Computed values

| crystal | space group | system | functional | remark | result | experiment |
|---|---|---|---|---|---|---|
| TaMoS2Se2 | No. 8 | freestanding sheet, 2-layer-thick film | PBE+D3(BJ) | - | near-Fermi-level density of states (DOS, window half-width ≈ 0.2 eV) 0.529 states/eV per atom | - |
| iron palladium | No. 194 | - | GGA-PBEsol | - | near-Fermi-level density of states (DOS, window half-width ≈ 0.2 eV) 0.768 states/eV per atom; mean carrier speed at the Fermi energy 3.778 10⁵ m/s; spin polarization near EF -62.90 %; max. atomic spin moment ms 2.852 μ_B | FePd (P4/mmm): ordered moment 3.01 μB (powder, for Fe, neutron diffraction at room temperature) |
| molybdenum phosphide(11-20) surface | No. 187 | 11.2 Å thin film | GGA-PBE | - | near-Fermi-level density of states (DOS, window half-width ≈ 0.2 eV) 0.707 states/eV per atom | - |
| TaVH | Cm | - | AM05 | - | near-Fermi-level density of states (DOS, window half-width ≈ 0.2 eV) 0.620 states/eV per atom; mean carrier speed at the Fermi energy 4.462 10⁵ m/s | - |
| Ta6Mo | C2/m | - | GGA-PBE | - | near-Fermi-level density of states (DOS, window half-width ≈ 0.2 eV) 1.081 states/eV per atom | - |
| VNbO4(100) surface | No. 119 | 3.9 Å thin film | GGA-PBEsol | - | near-Fermi-level density of states (DOS, window half-width ≈ 0.2 eV) 0.469 states/eV per atom; spin polarization near EF 79.37 %; max. atomic spin moment ms 1.367 μ_B | - |
| CrSbS3 | P3m1 | sheet, 3 layers | rev-vdW-DF2 | - | near-Fermi-level density of states (DOS, window half-width ≈ 0.2 eV) 0.445 states/eV per atom; spin polarization near EF 92.53 %; max. atomic spin moment ms 2.892 μ_B | - |
| CoPdNi | P3m1 | (11-20) surface, 5.2 Å film | GGA-PBEsol | - | near-Fermi-level density of states (DOS, window half-width ≈ 0.2 eV) 1.206 states/eV per atom; spin polarization near EF -76.06 %; max. atomic spin moment ms 1.997 μ_B | - |
| elemental mercury | No. 229 | - | GGA-PBE | - | near-Fermi-level density of states (DOS, window half-width ≈ 0.2 eV) 0.191 states/eV per atom; mean carrier speed at the Fermi energy 9.144 10⁵ m/s | - |
| B1 manganese monoxide | - | - | DFT-LDA | not the ground state | near-Fermi-level density of states (DOS, window half-width ≈ 0.2 eV) 0.510 states/eV per atom; mean carrier speed at the Fermi energy 4.679 10⁵ m/s; spin polarization near EF 30.04 %; max. atomic spin moment ms 4.322 μ_B | ordered moment 5 μB (for Mn, neutron diffraction) |
| Hf4CN2(100) surface | No. 139 | 4.5 Å thin film | r²SCAN | - | near-Fermi-level density of states (DOS, window half-width ≈ 0.2 eV) 0.332 states/eV per atom | - |
| TaW | Cmm2 | (010) surface, 9.2 Å film | DFT-LDA | doubtful | near-Fermi-level density of states (DOS, window half-width ≈ 0.2 eV) 0.750 states/eV per atom | - |
| AgAl4 | R-3m | (10-11) surface, 5.0 Å film | vdW-DF2 | doubtful | near-Fermi-level density of states (DOS, window half-width ≈ 0.2 eV) 0.469 states/eV per atom | - |
| actinium | - | (110) slab, t ≈ 10 Å, outermost Ac atoms replaced with La | GGA-PBEsol | - | near-Fermi-level density of states (DOS, window half-width ≈ 0.2 eV) 1.919 states/eV per atom | - |
| CoFe(010) surface | No. 67 | 4.0 Å thin film | GGA-PBEsol | - | near-Fermi-level density of states (DOS, window half-width ≈ 0.2 eV) 1.025 states/eV per atom; spin polarization near EF -62.05 %; max. atomic spin moment ms 2.661 μ_B | - |
| C40 tantalum digermanide(0001) surface | - | 13.6 Å thin film | optB88-vdW | - | near-Fermi-level density of states (DOS, window half-width ≈ 0.2 eV) 0.637 states/eV per atom | - |
| InBi | P4/nmm | (100) surface, 12.2 Å film | GGA-PBEsol | doubtful | near-Fermi-level density of states (DOS, window half-width ≈ 0.2 eV) 0.486 states/eV per atom | - |
| AuAgIn(110) surface | No. 216 | 6.8 Å thin film | GGA-PBEsol | doubtful | near-Fermi-level density of states (DOS, window half-width ≈ 0.2 eV) 0.331 states/eV per atom | - |
| IrPtAu2(11-20) surface | No. 187 | 5.5 Å thin film | DFT-LDA | - | near-Fermi-level density of states (DOS, window half-width ≈ 0.2 eV) 1.022 states/eV per atom | - |
| gamma-titanium aluminide | - | - | GGA-PBEsol | - | near-Fermi-level density of states (DOS, window half-width ≈ 0.2 eV) 0.890 states/eV per atom; mean carrier speed at the Fermi energy 3.754 10⁵ m/s | - |
| nickel(II) selenide | No. 129 | - | DFT-LDA | - | near-Fermi-level density of states (DOS, window half-width ≈ 0.2 eV) 1.069 states/eV per atom; mean carrier speed at the Fermi energy 3.172 10⁵ m/s | - |
| SnGe2 | P-3m1 | - | PBEsol+D3(BJ) | - | near-Fermi-level density of states (DOS, window half-width ≈ 0.2 eV) 0.058 states/eV per atom | - |
| InAg3(100) surface | No. 139 | 6.3 Å thin film | PBE+D4 | doubtful: the k-mesh, or the interpolation on it, may be too coarse | near-Fermi-level density of states (DOS, window half-width ≈ 0.2 eV) 0.267 states/eV per atom | - |
| PtPdGeSi(001) surface | No. 11 | 12.2 Å thin film | RPBE | - | near-Fermi-level density of states (DOS, window half-width ≈ 0.2 eV) 0.335 states/eV per atom | - |
| ZrTi2N3 | No. 71 | - | r²SCAN | - | near-Fermi-level density of states (DOS, window half-width ≈ 0.2 eV) 0.417 states/eV per atom | - |
| NiAl2 | Immm | (001) surface, 8.0 Å film | GGA-PBEsol | - | near-Fermi-level density of states (DOS, window half-width ≈ 0.2 eV) 0.521 states/eV per atom | - |
| YRh2Si2 | No. 139 | - | GGA-PBEsol | - | near-Fermi-level density of states (DOS, window half-width ≈ 0.2 eV) 0.425 states/eV per atom | - |
| dhcp Co | P63/mmc | (0001) surface, 6.0 Å film | WC | - | near-Fermi-level density of states (DOS, window half-width ≈ 0.2 eV) 1.165 states/eV per atom; spin polarization near EF -72.95 %; max. atomic spin moment ms 1.709 μ_B | - |
| ordered Ta0.5Nb0.5C | No. 187 | - | GGA-PBEsol | - | near-Fermi-level density of states (DOS, window half-width ≈ 0.2 eV) 0.451 states/eV per atom; mean carrier speed at the Fermi energy 5.923 10⁵ m/s | - |
| Pt2Ga3 | - | (0001) film, about 10 Å thick | GGA-PBEsol | - | near-Fermi-level density of states (DOS, window half-width ≈ 0.2 eV) 0.190 states/eV per atom | - |
| CGeSi4(100) surface | No. 44 | 5.4 Å thin film | GGA-PBE | - | near-Fermi-level density of states (DOS, window half-width ≈ 0.2 eV) 0.520 states/eV per atom | - |
| rock-salt scandium antimonide(001) surface | - | 14.7 Å thin film | RPBE | - | near-Fermi-level density of states (DOS, window half-width ≈ 0.2 eV) 0.173 states/eV per atom | - |